r2SCAN+D3(BJ)-ATM+SOC gives stannite-type Cu2CdGeTe4 a cell volume per atom of 28.3 Å³/atom. HSE06 gives LaNiB2 (space group Amm2) a cell volume per atom of 15.3 Å³/atom. r2SCAN gives LaCuGa2 (space group R-3m) a cell volume per atom of 20.8 Å³/atom. PET-OMat-S (machine-learned potential) gives NbVAu2 (space group P4/mmm) (-0.75% equibiaxial strain in (110)) a cell volume per atom of 16.6 Å³/atom. PBEsol gives B2PSb (space group P-4m2) a cell volume per atom of 14.4 Å³/atom. LDA gives tetradymite Bi2Te2S (uniaxial strain ε = -3% along [11-20]) a cell volume per atom of 29.9 Å³/atom. Experiment gives unstrained Bi2Te2S (R-3m) a volume of 32.29 Å³/atom (diffraction). r2SCAN predicts that MgLaAgSi2 (space group I-4m2) has a cell volume per atom of 20.4 Å³/atom. PBEsol predicts that TaNO (space group I41md) has a cell volume per atom of 13.0 Å³/atom. In the lab, TaNO (P21/c) shows a volume of 10.76 Å³/atom (diffraction). MS0 gives Hf2TaC3 (space group P-3m1) a cell volume per atom of 11.8 Å³/atom. PET-MAD-S 1.6 (machine-learned potential) predicts that BaSrAuAs (space group F-43m) has a cell volume per atom of 29.7 Å³/atom. PET-OMat-S (machine-learned potential) gives NiAlGe (space group F-43m) a cell volume per atom of 15.1 Å³/atom. MACE-MPA-0 (machine-learned potential) predicts that Cu2Al3GaO8 (space group R-3m) has a cell volume per atom of 10.0 Å³/atom. vdW-DF3-opt1 gives In5N2P2As (space group R3m) a cell volume per atom of 21.8 Å³/atom. LDA predicts that Mg2ZrTiN4 (space group P2/m) has a cell volume per atom of 10.4 Å³/atom. HSE06 gives LaRuGeSi2 (space group Fmm2) a cell volume per atom of 18.5 Å³/atom. HSE12s predicts that Sc5TiW2Zn4 (space group I4mm) has a cell volume per atom of 18.5 Å³/atom. LDA+U gives PdHgF6 (space group R-3) a cell volume per atom of 12.5 Å³/atom. HSE06+D3(BJ) gives PtI2Br2 (space group P2/m) a cell volume per atom of 28.0 Å³/atom. PBEsol gives K2HgSnTe4 (space group I-42m) a cell volume per atom of 33.1 Å³/atom. r2SCAN predicts that NaTe (space group R3m) has a cell volume per atom of 32.3 Å³/atom. LDA predicts that GeSi3 (space group P3m1) has a cell volume per atom of 20.4 Å³/atom. HSE06 predicts that LiScSn2O6 (space group R3) (uniaxial strain ε = -2.4% along [0001]) has a cell volume per atom of 11.3 Å³/atom. r2SCAN gives Cs2Fe4Se3S (space group Amm2) a cell volume per atom of 20.8 Å³/atom. HSE06 gives SrLi2GeS2Se2 (space group C2) a cell volume per atom of 22.6 Å³/atom.